Within r2SCAN with independent particles and HSE06's gap, at 589 nm, rock-salt LiH (geometry: r2SCAN) is found to have a refractive index (RI) of 2.00 and an optical anisotropy Δn of 0.000. Measurements on it find a refractive index of 1.9 (prism indices at 436-589 nm extrapolated to infinite wavelength).
calcite-type FeCO3 was studied in PBE+U (remark: of the electrons alone, at long wavelengths), where its refractive index (RI) equals 1.86 and its optical anisotropy Δn equals 0.267. In experiments on it, the refractive index is 1.79 (siderite, at 589 nm, mean of principal indices) and the size of the birefringence is 0.24 (siderite, at 589 nm).
Within revPBE, B1 MgS (remark: of the electrons alone, at long wavelengths) is found to have a refractive index (RI) of 2.31 and an optical anisotropy Δn of 0.000. When MgS (Fm-3m) is measured, the refractive index is 2.271 (at 589 nm, 298 K).
Within r²SCAN, NaCl-type RbI (geometry optimized at the r²SCAN-D4 level) (remark: of the electrons alone, at long wavelengths) is found to have a refractive index (RI) of 1.63 and an optical anisotropy Δn of 0.000. In the lab, it shows a refractive index of 1.615 (at 2000 nm).
Within r2SCAN0, K2Mo2O7 [P-1] (remark: of the electrons alone, at long wavelengths) is found to have a refractive index (RI) of 1.71 and an optical anisotropy Δn of 0.177.
Within RPBE, MgNb2O6 [Pbcn] (remark: of the electrons alone, at long wavelengths) is found to have a refractive index (RI) of 2.19 and an optical anisotropy Δn of 0.217.
Ba9SrTi10O30 (barium strontium titanium oxide) [P4, No. 75] was studied in r²SCAN (remark: of the electrons alone, at long wavelengths), where its refractive index (RI) equals 2.34 and its optical anisotropy Δn equals 0.145.
Within PBE+D3, rock-salt RbCl [Fm-3m, No. 225] (remark: of the electrons alone, at long wavelengths) is found to have a refractive index (RI) of 1.53 and an optical anisotropy Δn of 0.000. Experimentally, RbCl (Fm-3m) has a refractive index of 1.465 (at 10000 nm).
CaGa2O4 (calcium gallium oxide) [Pna21, No. 33] was studied in HSEsol (remark: of the electrons alone, at long wavelengths), where its refractive index (RI) equals 1.77 and its optical anisotropy Δn equals 0.0408. In experiments on CaGa2O4 (phase not stated), the refractive index is 1.751 (at 589 nm, least principal value).
BaSm2Ti4O12 (barium samarium titanium oxide) [Pm, No. 6] was studied in PBE+D3 (remark: of the electrons alone, at long wavelengths), where its refractive index (RI) equals 2.45 and its optical anisotropy Δn equals 0.0775.
rock-salt SrS [Fm-3m, No. 225] was studied in PBE0 (remark: of the electrons alone, at long wavelengths), where its refractive index (RI) equals 2.04 and its optical anisotropy Δn equals 0.000. Measurements on it find a refractive index of 2.107 (at 589 nm, 298 K).
Within HSE06+D3, Ba2GdNbO6 [I4/m] (remark: of the electrons alone, at long wavelengths) is found to have a refractive index (RI) of 2.07 and an optical anisotropy Δn of 0.0196.
Li2GeO3 [Cmc21, No. 36] was studied in HSE06+D3 (remark: of the electrons alone, at long wavelengths), where its refractive index (RI) equals 1.67 and its optical anisotropy Δn equals 0.0315. Experiment gives it a refractive index of 1.73 (orthorhombic, at 589 nm, single value).
rutile MnF2 [P42/mnm, No. 136] (lattice parameters and atomic positions from r2SCAN+U) was studied in r2SCAN+U with independent particles and HSE06's gap, at long wavelengths, where its refractive index (RI) equals 1.50 and its optical anisotropy Δn equals 0.0215. Experimentally, it has a refractive index of 1.4 (single crystal, at 6000 nm) and a size of the birefringence of 0.029 (at 632 nm).
Ag2MoO4 (silver molybdenum oxide) [Fd-3m, No. 227] was studied in GGA-PBEsol (remark: of the electrons alone, at long wavelengths), where its refractive index (RI) equals 2.38 and its optical anisotropy Δn equals 0.000.
Within revPBE+D3, tetragonal BaO2 [I4/mmm, No. 139] (remark: of the electrons alone, at long wavelengths) is found to have a refractive index (RI) of 1.87 and an optical anisotropy Δn of 0.0557. Experimentally, it has a refractive index of 1.85 (at 589 nm, greatest principal value).